First-principles data

alpha-quartz O2Si, ε_[0001] = +1.5%, uniaxial | Tersoff (force field) | V/N 13.8 Å^3/atom [lab value: unstrained O2Si (P3221): volume 12.56 Å³/atom (diffraction)]
CsKNa2Te2 in P4mm | WC | V/N 37.2 Å^3/atom
BaCdO2 in P3121 | WC | V/N 19.4 Å^3/atom [lab value: BaCdO2 (Pnma): volume 16.86 Å³/atom (diffraction)]
Hf2InN in R-3m | rVV10 | V/N 17.3 Å^3/atom
B2NP in P3m1, (10-10) in-plane biaxial strain of +2% | optB88-vdW | V/N 9.4 Å^3/atom
Br2IK in R-3m | r2SCAN meta-GGA | V/N 36.8 Å^3/atom
LaInN in P4/nmm | MACE-MPA-0 (machine-learned potential) | V/N 30.0 Å^3/atom
Sc4PAsBi2 in P2/m, at 0.5 GPa | HSEsol+SOC | V/N 22.1 Å^3/atom
Hg2Li2PSb in R3m, ε_[1-100] = -1.5%, uniaxial | DFT (PBEsol) | V/N 21.3 Å^3/atom
Ca2GeHg in I4/mmm | HSE06 hybrid DFT | V/N 25.8 Å^3/atom
CGe3Si2Sn2 in Amm2, ε_[001] = -3%, uniaxial | DFT (PBEsol) | V/N 21.1 Å^3/atom
AlO3Sc perovskite in Pnma | HSE06 hybrid DFT | V/N 9.2 Å^3/atom [lab value: volume 9.30 Å³/atom (293 K, diffraction)]
eta-AuSn4 in Ccce, +0.8% biaxial strain in the (001) plane | MACE-MPA-0 (machine-learned potential) | V/N 26.4 Å^3/atom [lab value: unstrained AuSn4 (Aea2): volume 24.84 Å³/atom (diffraction)]
BrCN in Pmmn, under 6 GPa pressure | PET-OMat-S+D3(BJ) (machine-learned potential) | V/N 16.4 Å^3/atom
Sb2SeZn in R3m | r2SCAN+D3(BJ) | V/N 28.6 Å^3/atom
FeAu5 in Cmmm | EAM (force field) | V/N 16.0 Å^3/atom
TaW3 in P4/mmm | r2SCAN meta-GGA | V/N 16.4 Å^3/atom
Ni2RhZr3 in P4/mmm | r2SCAN+rVV10 | V/N 16.6 Å^3/atom
Ge3Si4Sn in R3m | r2SCAN meta-GGA | V/N 22.7 Å^3/atom
CuNiPtW in I-4m2 | r2SCAN meta-GGA | V/N 13.2 Å^3/atom
IrMg6Pd2 in P-3m1 | PET-OMAD-S (machine-learned potential) | V/N 17.0 Å^3/atom
Ir4N in Pm-3m | LAK | V/N 13.8 Å^3/atom
YAl3O6 in R3, +1.5% uniaxial strain along [0001] | SCAN+rVV10 | V/N 9.6 Å^3/atom
AgAlSeTe in I212121 | DFT (PBEsol) | V/N 26.9 Å^3/atom